Relaxed structures from a DFT study of interstitial Si in BaTiO3 (R3m)

They can include metastable forms and reference structures, such as a clean host or a free molecule. Learned potentials proposed many of the starting structures, and made any amorphous part.

A periodic cell (12 Ba, 36 O and 12 Ti atoms), relaxed in HSE06 with forces of up to 0.12 eV/Å left:
60
Lattice="-5.6797 6.5584 -4.6628 2.8399 8.198 4.6628 5.6797 6.5584 -4.6628" pbc="T T T"
O -2.879 9.805 -6.89
O 2.798 9.796 -6.89
Ba 0.048 9.882 -6.948
O 1.341 12.321 -6.889
O -0.042 14.72 -6.891
Ti -2.71 8.292 -5.816
Ti 2.969 8.284 -5.818
Ti 0.127 13.212 -5.809
O -2.883 6.522 -4.558
O 2.8 6.522 -4.559
Ba -5.636 6.604 -4.618
Ba 0.044 6.601 -4.618
O -1.495 9 -4.618
O 1.342 9.04 -4.561
O 4.181 8.995 -4.623
O -0.04 11.44 -4.558
Ba -2.794 11.524 -4.614
Ba 2.881 11.522 -4.621
O 1.346 13.92 -4.617
O 4.183 13.959 -4.558
Ba 0.044 16.441 -4.617
O 2.799 16.358 -4.559
Ti -2.714 5.008 -3.488
Ti 2.973 5.011 -3.482
Ti 0.13 9.927 -3.484
Ti 5.808 9.93 -3.48
Ti 2.966 14.85 -3.483
Ba 0.045 3.326 -2.285
O -1.499 5.719 -2.287
O 4.184 5.721 -2.287
Ba -2.797 8.242 -2.289
Ba 2.885 8.245 -2.288
O 1.343 10.638 -2.288
O 7.027 10.639 -2.284
Ba 0.045 13.162 -2.287
Ba 5.726 13.156 -2.281
O 4.185 15.553 -2.288
O 1.344 5.764 -2.225
O -0.042 8.162 -2.23
O -1.494 10.68 -2.224
O 4.184 10.677 -2.23
O -2.88 13.079 -2.224
O 2.799 13.079 -2.229
O 1.347 15.598 -2.225
Ti 0.125 6.649 -1.154
Ti -2.709 11.567 -1.151
Ti 2.966 11.572 -1.157
O 1.342 7.358 0.046
Ba 0.045 9.885 0.042
O -1.495 12.281 0.049
O 4.182 12.277 0.046
O 1.347 2.481 0.106
O -0.044 4.884 0.106
O 4.191 7.397 0.101
O 2.8 9.795 0.106
O 1.345 12.319 0.105
O 7.026 12.319 0.11
Ti 2.967 8.289 1.177
O 1.349 9.036 2.432
O 4.186 8.998 2.377

A periodic cell (12 Ba, 36 O, 1 Si and 12 Ti atoms, charge +3, net moment 1 μB), relaxed in HSE06:
61
Lattice="-5.6797 6.5584 -4.6628 2.8399 8.198 4.6628 5.6797 6.5584 -4.6628" pbc="T T T"
O -2.842 9.772 -6.891
O 1.312 12.272 -6.874
O 1.457 17.181 -6.926
O 2.852 9.809 -6.828
O -1.437 12.27 -6.849
Ti -0.123 13.046 -5.902
O 3.106 16.212 -4.753
Ba 2.77 11.443 -4.66
Ba -0.003 16.349 -4.663
O -2.868 6.468 -4.587
Ba -0.025 6.512 -4.629
O -1.39 13.918 -4.58
O 2.857 6.548 -4.525
O -1.407 8.983 -4.547
O 1.36 8.988 -4.482
O 4.271 9.07 -4.503
O -0.074 11.408 -4.508
O 1.483 13.937 -4.539
Ti -0.042 9.791 -3.639
Ti 5.568 9.803 -3.517
Ti 2.675 14.626 -3.371
Ba -3.242 7.978 -2.606
Ba 0.034 3.257 -2.283
O 5.604 8.145 -2.267
Ba 2.79 8.164 -2.266
O 4.3 10.683 -2.266
Ba 0 13.029 -2.26
O -2.776 13.138 -2.31
O 2.914 13.145 -2.309
Ba 5.701 13.131 -2.321
O -1.337 15.567 -2.255
O 1.462 15.576 -2.308
Ba 2.864 17.997 -2.341
O -1.414 5.77 -2.195
O 1.347 5.787 -2.217
O 1.521 10.701 -2.164
O 4.342 15.605 -2.189
O -0.2 8.28 -2.028
O -1.37 10.324 -2.042
Ti -0.084 16.422 -1.268
Ti -0.027 6.351 -1.183
Ti -2.928 11.431 -1.171
Ti 2.915 11.353 -1.196
Ti 5.657 16.341 -1.173
Si -1.386 8.959 -1.055
O -1.372 7.616 -0.06
O 1.359 2.445 0.017
Ba 2.79 4.852 0.024
Ba 8.47 14.703 -0.023
O -0.042 4.954 0.088
O 1.515 7.44 0.143
O 2.969 9.919 0.057
O -1.352 12.248 0.118
O 7.059 12.316 0.114
O 1.43 12.352 0.143
O 4.316 12.351 0.088
Ba 0.473 10.012 0.379
Ti 5.675 13.097 1.047
Ti -0.024 13.076 1.082
Ti 2.919 7.998 1.174
O 1.433 9.058 2.522

A periodic cell (12 Ba, 36 O, 1 Si and 12 Ti atoms, charge +3, atomic moments summing to 0.9 μB), relaxed in r2SCAN with forces of up to 0.19 eV/Å left:
61
Lattice="-5.6797 6.5584 -4.6628 2.8399 8.198 4.6628 5.6797 6.5584 -4.6628" pbc="T T T"
Ba 0.037 13.096 -9.249
O 1.366 12.29 -6.983
O -2.804 9.813 -6.896
O -1.427 12.32 -6.876
O 1.482 17.25 -6.863
Ti -0.137 13.063 -5.815
Ba 2.443 11.24 -4.93
O -2.828 6.516 -4.588
O -1.433 8.98 -4.551
O 1.34 8.977 -4.568
O -0.088 11.446 -4.61
O 1.475 13.917 -4.568
O -1.388 13.952 -4.601
O 2.913 16.317 -4.604
O 2.885 6.563 -4.531
O 4.277 9.07 -4.548
O 1.497 18.837 -4.527
O 4.273 13.66 -4.39
Ti 5.679 9.665 -3.488
Ti -0.116 9.767 -3.509
Ti 2.704 14.806 -3.494
Si 4.267 12.296 -3.407
O 4.285 10.931 -2.42
O 3.083 12.98 -2.428
Ba -0.033 3.242 -2.288
Ba -2.883 8.133 -2.285
Ba 2.787 8.166 -2.322
O -2.728 13.126 -2.253
Ba -0.007 13.07 -2.308
O 1.46 15.514 -2.266
Ba 2.807 17.983 -2.323
O 5.672 17.965 -2.289
O -1.403 5.714 -2.218
O 1.383 5.704 -2.183
O -0.049 8.149 -2.205
O 5.631 8.245 -2.248
O -1.399 10.613 -2.25
O 1.469 10.655 -2.246
O 4.328 15.518 -2.232
O -1.359 15.596 -2.248
Ba 6.101 13.289 -1.928
Ti -0.002 6.525 -1.283
Ti -2.798 11.387 -1.154
Ti 5.646 16.34 -1.191
Ti -0.045 16.36 -1.178
Ti 2.696 11.365 -1.042
O 2.903 9.843 0.015
Ba 5.672 9.845 0.026
O 1.461 12.293 0.016
Ba 2.871 14.713 0.005
O 1.378 2.503 0.088
Ba 2.795 4.895 0.078
O 1.482 7.39 0.146
Ba -0.006 9.764 0.091
O -1.357 12.264 0.062
O 4.335 12.308 0.104
O -0.205 5.051 0.29
Ti -0.073 13.119 1.111
Ti 2.862 8.108 1.178
Ti 5.663 13.024 1.212
O 1.486 9.045 2.436

A periodic cell (12 Ba, 36 O and 12 Ti atoms), relaxed in DD-RSH-CAM:
60
Lattice="-5.6797 6.5584 -4.6628 2.8399 8.198 4.6628 5.6797 6.5584 -4.6628" pbc="T T T"
Ba 0.044 9.884 -6.95
O -2.886 9.792 -6.889
O 2.796 9.787 -6.888
O 1.336 12.321 -6.883
O -0.044 14.715 -6.886
Ti -2.717 8.287 -5.818
Ti 2.966 8.282 -5.82
Ti 0.122 13.213 -5.81
O -2.884 6.514 -4.557
O 2.793 6.512 -4.559
Ba -5.638 6.602 -4.617
Ba 0.04 6.6 -4.622
O -1.506 8.993 -4.626
O 1.335 9.039 -4.553
O 4.175 8.988 -4.626
O -0.045 11.43 -4.554
Ba -2.799 11.521 -4.62
Ba 2.883 11.518 -4.623
O 1.335 13.915 -4.621
O 4.176 13.96 -4.555
Ba 0.037 16.443 -4.62
O 2.795 16.354 -4.555
Ti -2.719 5.009 -3.49
Ti 2.967 5.006 -3.487
Ti 0.123 9.923 -3.486
Ti 5.806 9.927 -3.483
Ti 2.963 14.849 -3.487
Ba 0.038 3.323 -2.29
O -1.505 5.713 -2.292
O 4.172 5.714 -2.293
Ba -2.798 8.239 -2.287
Ba 2.882 8.241 -2.289
O 1.336 10.631 -2.291
O 7.016 10.633 -2.291
Ba 0.04 13.159 -2.289
Ba 5.721 13.161 -2.293
O 4.176 15.551 -2.293
O 1.333 5.761 -2.225
O -0.046 8.152 -2.226
O -1.505 10.68 -2.221
O 4.178 10.68 -2.226
O -2.883 13.07 -2.225
O 2.793 13.07 -2.227
O 1.337 15.6 -2.225
Ti 0.124 6.645 -1.154
Ti -2.715 11.566 -1.156
Ti 2.961 11.57 -1.16
O 1.337 7.352 0.038
Ba 0.042 9.88 0.041
O -1.502 12.275 0.042
O 4.171 12.269 0.036
O 1.337 2.483 0.107
O -0.043 4.871 0.106
O 4.182 7.396 0.105
O 2.796 9.786 0.109
O 1.336 12.318 0.107
O 7.015 12.318 0.106
Ti 2.963 8.288 1.176
O 1.342 9.036 2.433
O 4.177 8.992 2.368

A periodic cell (12 Ba, 36 O, 1 Si and 12 Ti atoms, charge +3, net moment 1 μB), relaxed in DD-RSH-CAM:
61
Lattice="-5.6797 6.5584 -4.6628 2.8399 8.198 4.6628 5.6797 6.5584 -4.6628" pbc="T T T"
O 2.852 9.769 -6.869
O 1.407 12.283 -6.882
O -1.348 12.353 -6.894
O -2.852 9.784 -6.817
O 0.196 14.815 -6.68
O 1.335 16.863 -6.679
Ti 0.043 12.884 -5.87
Si 1.368 15.498 -5.711
O 2.544 16.195 -4.754
Ba 2.918 11.446 -4.657
O 1.381 14.147 -4.747
O -2.819 6.463 -4.553
O 2.833 6.55 -4.553
O -1.309 9.023 -4.571
O 1.413 9.055 -4.559
Ba -2.789 11.402 -4.636
O 0.046 11.503 -4.597
O -4.269 8.993 -4.48
O 4.316 8.984 -4.527
O 4.188 13.955 -4.519
Ti 0.089 9.786 -3.566
Ti 5.721 9.793 -3.624
Ti 2.984 14.629 -3.366
Ba -2.426 7.957 -2.574
Ba -0.042 3.297 -2.299
Ba 2.892 8.186 -2.276
O -1.458 10.627 -2.26
O 1.389 10.679 -2.28
Ba 5.68 13.029 -2.269
Ba -0.04 13.132 -2.327
O 2.754 13.15 -2.325
O 4.219 15.577 -2.289
Ba 2.801 17.96 -2.331
O -1.271 5.72 -2.169
O 1.472 5.757 -2.164
O 0.092 8.139 -2.25
O 4.146 10.71 -2.17
O -1.43 15.618 -2.164
O 1.336 15.592 -2.23
Ti 0.145 6.517 -1.229
Ti 2.716 11.345 -1.218
Ti -2.767 11.417 -1.167
Ti 0.014 16.362 -1.238
Ti 5.739 16.398 -1.228
Ba 0.003 9.774 0
O 2.705 9.934 0.042
Ba -2.811 14.715 -0.001
Ba 2.88 14.702 0
O 1.389 7.373 0.116
O -1.372 12.273 0.132
O 1.365 12.306 0.075
O 7.023 12.315 0.134
O 0.085 4.839 0.186
O 4.148 7.45 0.151
O 4.269 12.406 0.17
Ba 5.195 10.078 0.337
Ti -0.002 13.02 1.043
Ti 5.696 13.182 1.077
Ti 2.775 8.003 1.185
O 2.779 6.601 2.365
O 1.333 9.028 2.458
